First-principles data

Nb4WCr3N4 in Amm2, -0.5% [100] uniaxial strain; r²SCAN+rVV10; theoretical bandgap energy: 0.0 eV
Ba2MgBi2 in Cmc2_1, -2.4% [010] uniaxial strain; DFT-HSE06; theoretical bandgap energy: 0.9 eV
NbW3Se6Te2 in P-6m2; r²SCAN+rVV10; theoretical bandgap energy: 0.0 eV
C4Cl6 in C2/m, at 6 GPa; DD-RSH-CAM; theoretical bandgap energy: 6.4 eV
C2N2Te3 in Pnma, external pressure of 2 GPa; rVV10; theoretical bandgap energy: 1.2 eV
Fe7Al2 in P-3m1, external pressure of 2.5 GPa; DFT-PBEsol; theoretical bandgap energy: 0.0 eV
wurtzstannite Cu2HgGeS4, (010) biaxial strain, ε = +2.25%; DFT-HSE06; theoretical bandgap energy: 1.1 eV; vs measured: unstrained Cu2HgGeS4 (high-temperature orthorhombic, Pmn21): band gap = 1.6 eV
Ba2YInAg2S2Se4 in C2/m, -0.75% uniaxial strain along [100]; GLLB-SC; theoretical bandgap energy: 1.6 eV
Ir3Pd in Pmmn; DFT-HSE06; theoretical bandgap energy: 0.0 eV
MnRu4Pb3 in I4/mmm, (001) biaxial strain, ε = +0.8%; DFT-HSE06; theoretical bandgap energy: 0.0 eV
β-mercury sulfide in F-43m, (001) biaxial strain, ε = -0.75%; DFT-HSE06; theoretical bandgap energy: 0.4 eV; vs measured: HgS (F-43m): optical gap = 0.54 eV (film, absorption edge from transmission and reflection)
Zn2Cd2SSe3 in P-421m; MS2; theoretical bandgap energy: 1.3 eV
indium antimonate in Cmcm; DFT-PBEsol; theoretical bandgap energy: 0.8 eV
WRu2Zn in P4/mmm, constrained to the WCo2Zn lattice; HSE12; theoretical bandgap energy: 0.0 eV
yttrium pentaphosphide in P2_1/m; DFT-HSE06; theoretical bandgap energy: 0.7 eV
CsBiSe2 in R3m; GW (G0W0@r²SCAN); theoretical bandgap energy: 1.8 eV
W2RuPt9 in P4/mmm; HISS; theoretical bandgap energy: 0.0 eV
Pb3FeNb2O9 in P-3m1, on the lattice of Ba3FeNb2O9; DFT-r2SCAN; theoretical bandgap energy: 0.0 eV
NbSiSe in P4/nmm; DFT-HSE06; theoretical bandgap energy: 0.0 eV
TiNbZn4 in F-43m, (001) biaxial strain, ε = -1.5%; DFT-r2SCAN; theoretical bandgap energy: 0.0 eV
CZTS in I-42m, +0.75% [110] uniaxial strain; DFT-PBEsol; theoretical bandgap energy: 0.0 eV
Pb4SnSTe4 in I4mm; DFT-PBEsol (remark: doubtful: the gap is so narrow that the bands may be crossed or inverted); theoretical bandgap energy: 0.0 eV
Rb2K2CdBi2 in R-3m, (10-10) biaxial strain, ε = +2%; DFT-HSE06; theoretical bandgap energy: 0.7 eV
copper(II) hexafluorozirconate in I4/m; DFT-r2SCAN; theoretical bandgap energy: 0.8 eV